First-principles data

Cu$_4$InY in F$\bar{4}$3m by MACE-MPA-0 (machine-learned potential) -> volume per atom 16 Å^3/atom
anti-NiAs-type niobium(III) nitride, +0.5% biaxial strain in the (11-20) plane by HSE06 hybrid DFT (remark: without LO-TO splitting) -> highest Γ-point phonon frequency 685 cm^-1
AlLaPtSi$_2$ in I4mm by rVV10 -> formation enthalpy -0.8 eV atom⁻¹
gallium(III) arsenate (GaAsO$_4$) in I$\bar{4}$, on the lattice of AlAsO4 by DD-r2SCANH -> calculated energy gap 8.0 eV
BeHgS$_3$Zn in Imm2, +1.5% biaxial strain in the (100) plane, other dimensions held by r2SCAN+D4 -> calculated energy gap 1.6 eV
OS$_8$W$_3$ in Cmmm, at 4 GPa by r2SCAN+SOC -> calculated energy gap 0.0 eV
Mg3NBi in Pm-3m by MVS -> reciprocal of the direction-averaged inverse hole effective mass 0.236 mₑ
zinc-blende GaAs in F-43m by PET-OMAD-S (machine-learned potential) -> empirically estimated Vickers hardness 5.676 GPa, longitudinal wave speed c$_L$ in a polycrystal 4.639 km s⁻¹, v$_t$ (polycrystal) 2.667 km s⁻¹, elastic-constant Debye temperature T$_D$ 311.3 K; vs measured: Vickers hardness 7.5 GPa (sphalerite, 50 g load), longitudinal speed of sound 5.15 km/s (acoustic velocity for backward Brillouin scattering), transverse speed of sound 3.35 km/s (single crystal, 300 K, piezoelectrically active shear mode), Debye temperature 363 K (single crystal, 300 K, calorimetric)
BeLi$_2$SiTe$_4$ in I$\bar{4}$, at 2 GPa by GGA-PBEsol -> volume per atom 25 Å^3/atom
Co$_2$Ga$_3$Pt in P4/mmm by SevenNet-0 (machine-learned potential) (remark: doubtful: it relaxed to a cell whose proportions differ from the given one's by over 8%) -> highest zone-center phonon frequency of the computed cell 215.0 cm^-1
MgO$_2$Zn in R3m by DFT-LDA (remark: doubtful) -> reciprocal of the direction-averaged inverse hole effective mass 0.734 mₑ
Ni$_3$V$_2$ in I4/mmm by BEEF-vdW -> bulk elastic modulus 195 GPa
InGaSb2O8 in P-1 by r2SCAN meta-GGA (remark: without LO-TO splitting) -> highest Γ-point phonon frequency 788 cm^-1
IrRhRuW in F222 by r2SCAN meta-GGA -> lattice constant a 5.426 Å, lattice parameter b 5.421 Å, unit-cell edge length c 7.733 Å, density 16.94 g/cm3, average nearest-neighbor distance ⟨d$_{NN}$⟩ 2.710 Å, average bond length from Ru to its 12 closest atoms 2.719 Å
CaO$_8$Zn$_7$ in P3m1, +2.25% biaxial strain in the (10-10) plane by GGA-PBEsol -> volume per atom 13 Å^3/atom
Ti4C2SSe in P-6m2 by r2SCAN meta-GGA -> average DOS within approximately ±0.2 eV of the Fermi level 0.277 states/eV per atom
CaRuP in P4/nmm by r2SCAN meta-GGA (remark: doubtful: the cell's symmetry or starting geometry may have kept it from a lower structure) -> lattice constant a 4.069 Å, unit-cell edge length c 6.691 Å, density 5.161 g/cm3, average nearest-neighbor distance ⟨d$_{NN}$⟩ 2.588 Å, average bond length from Ca to its 8 closest atoms 3.034 Å
AuBiO$_8$W$_2$ in I$\bar{4}$ by GGA-PBEsol (remark: doubtful: two programs disagree under PBEsol) -> electron band mass 0.96 mₑ
Al$_3$GaN$_4$ in R3m, +2% biaxial strain in the (0001) plane by HSE06 hybrid DFT -> calculated minimum direct band gap 4.294 eV; vs measured: Al0.75Ga0.25N (alloy, wurtzite, P63mc): band gap 5.25 eV (film, 300 K, deep-UV photoluminescence)
Cu$_2$Rb$_2$SeTe in P$\bar{6}$m2 by GGA-PBEsol -> Hill-averaged shear modulus G$_H$ 20.41 GPa, VRH-averaged elastic modulus E 51.29 GPa, single-crystal elastic constant C11 87.54 GPa, single-crystal elastic constant C12 37.40 GPa, single-crystal elastic constant C13 12.84 GPa, single-crystal elastic constant C33 43.63 GPa
AgLaMgSi$_2$ in F222 by GGA-PBEsol -> volume per atom 20 Å^3/atom
C$_2$HfNb in R$\bar{3}$m, +3% biaxial strain in the (11-20) plane, other dimensions held by MGGAC (remark: doubtful: the average over energy may be far from the value at the Fermi level itself, and can even change the other way) -> average DOS within approximately ±0.2 eV of the Fermi level 0.324 states/eV per atom
InNiSb in F-43m by DFT-LDA -> volume per atom 19 Å^3/atom
F$_3$Ge in Fm$\bar{3}$m by GGA-PBEsol -> formation enthalpy -2.3 eV atom⁻¹
elemental nitrogen (N) in Cmcm by vdW-DF-cx -> volume per atom 18 Å^3/atom
Yb6LuScO2 in Fm-3m by MACE-MPA-0 (machine-learned potential) (remark: without LO-TO splitting) -> highest Γ-point phonon frequency 200 cm^-1
Nb3WSn2 in Amm2 by PET-OMat-S (machine-learned potential) (remark: without LO-TO splitting) -> highest Γ-point phonon frequency 221 cm^-1
MgZr3Cu2NiAl2 in Amm2 by PET-OMat-S (machine-learned potential) -> volume per atom 17 Å^3/atom
As$_2$AuLi in C2/m by r2SCAN+rVV10 (remark: doubtful: the gap is so narrow that the bands may be inverted) -> electron band mass 0.24 mₑ
AgAuCa$_2$Te$_6$Y$_2$ in Amm2, +2% biaxial strain in the (001) plane, other dimensions held by HSEsol -> calculated energy gap 1.4 eV
Ga$_2$S$_4$Sb in I4/m, +0.8% biaxial strain in the (001) plane by MACE-MPA-0 (machine-learned potential) -> volume per atom 26 Å^3/atom
Na$_3$S$_3$SeTa in Cm by GGA-PBEsol -> Hill-averaged shear modulus G$_H$ 5.17 GPa, VRH-averaged elastic modulus E 14.43 GPa, highest zone-center phonon frequency of the computed cell 425.1 cm^-1, mixing energy relative to Na$_3$TaS$_4$ and Na$_3$TaSe$_4$ in the I$\bar{4}$2m structure -0.171 meV per atom, ν$_{VRH}$ 0.395, longitudinal wave speed c$_L$ in a polycrystal 3.113 km s⁻¹